Simulation summary

When hexagonal Mg3TeS2 (P61) is calculated with DFT (r2SCAN), the calculated least direct gap is 2.90 eV.
When rhombohedral CaLiH3 (R-3c) is calculated with r2SCAN+rVV10, the energy of formation is -0.59 eV/atom.
When spinel CoFe2O4 (Fd-3m) (double counting: following, kelvin: 600) is calculated with PBEsol+DMFT at 600 K, the magnetic ions' share of the states at the poorer edge of that gap is 29 %.
When HgAl2S4 (I-4) is calculated with hybrid DFT (HSE06), the calculated band gap is 3.14 eV.
When tetragonal AlPt2La2 (P4/mbm) is calculated with DFT (r2SCAN), the net moment is 0.00 μB/atom.
We ran r2SCAN+rVV10 on Na2SrTa2O7 (I4/mmm) and found that its bulk modulus is 140 GPa.
We ran DFT (r2SCAN) on tetragonal PbPd2Mg4Pr (I4/mmm) and found that its energy of formation is -0.51 eV/atom.
We ran evGW0 from r2SCAN on monoclinic trilithium tantalate (P2/c) and found that its least direct gap by evGW0 is 7.67 eV. Measurements on Li3TaO4 (alloy, Fm-3m) find a smallest direct gap of 4.95 eV (diffuse reflectance).